Task: estimate the r2SCAN result for orthorhombic BiNbO₄ in Pnna.
Answer: u_rms(Bi) along a at 298 K 0.088 Å, rms displacement of Bi along the b axis at 298 K 0.092 Å, root-mean-square displacement of bismuth along the c axis at 298 K 0.079 Å, u_rms(Nb) along a at 298 K 0.064 Å, rms displacement of Nb along the b axis at 298 K 0.067 Å and root-mean-square displacement of niobium along the c axis at 298 K 0.072 Å

Q: What does r2SCAN+rVV10 and r2SCAN give for tetragonal MgCdGe₂As₄ in I-4?
A: The vibrational frequency with the highest IR intensity is 299 1/cm, the intensity of the strongest IR band is 706 km/mol, the sum of IR intensities is 1555 km/mol and the wavenumber of the highest-lying longitudinal polar phonon is 314 1/cm.

Task: estimate the r2SCAN and r2SCAN+rVV10 result for orthorhombic Ba₂In₅As₅ in Pnma.
Answer: wavenumber of the highest-lying longitudinal polar phonon 216 1/cm

Q: What does r2SCAN give for rhombohedral ZnIn₂GeO₆ in R3?
A: The vibrational frequency with the highest IR intensity is 453 1/cm, the intensity of the strongest IR band is 2636 km/mol, the sum of IR intensities is 6994 km/mol and the wavenumber of the highest-lying longitudinal polar phonon is 674 1/cm.

Q: What does r2SCAN+U give for MgCo2O4 in Fd-3m?
A: The calculated VBM–CBM gap is 2.83 eV.

Q: What does r2SCAN+U+rVV10 give for monoclinic VO(OH)₂ in C2/c (at 600 kelvin)?
A: The force from third-order IFCs as % of that from second-order IFCs at classical thermal displacements is 25, the four-phonon share of heat-carrying phonon scattering in per cent is 18 and the Wigner coherence term as a percentage of total κL is 7.

Task: estimate the r2SCAN + SOC result for electrons in monoclinic SnGe₂F₆ in C2/c.
Answer: (S²σ/τ)_max at T = 300 K 8.4 ×10¹⁰ W/(m K² s), (S²σ/τ)_max at T = 600 K 21 ×10¹⁰ W/(m K² s) and (S²σ/τ)_max at T = 900 K 30 ×10¹⁰ W/(m K² s)

Q: What does r2SCAN give for chalcopyrite MgSiN2 in I-42d (remark: without LO-TO splitting)?
A: The highest-frequency Γ mode without LO–TO splitting is 887 1/cm.
Measurements on MgSiN2 (wurtzite-derived orthorhombic, Pna21) find a highest zone-centre phonon of 1026 cm⁻¹ (powder, Raman).